Computed values

| compound | space group | experimental value | theory | V/N [Å3/atom] |
|---|---|---|---|---|
| BaAgSeF | Cmme, #67 | - | r²SCAN | 23.8 |
| Be3ZnPo2Te2 | Pm, #6 | - | r2SCAN+rVV10 | 25.0 |
| TaRe2Si2 | I4/mmm, #139 | - | r²SCAN | 14.2 |
| Cu2Zn2S3 | P3m1, #156 | - | r²SCAN | 17.9 |
| La3Ga | Pm-3m | - | GGA-PBE | 30.2 |
| Rb2ThF6 | P-62m, #189 | volume 17.29 Å³/atom (diffraction) | r²SCAN | 17.4 |
| TiCl2F2 | I4/mmm, #139 | - | r2SCAN+rVV10 | 20.7 |
| WSe3Cl | P-1, #2 | - | r2SCAN+rVV10 | 23.2 |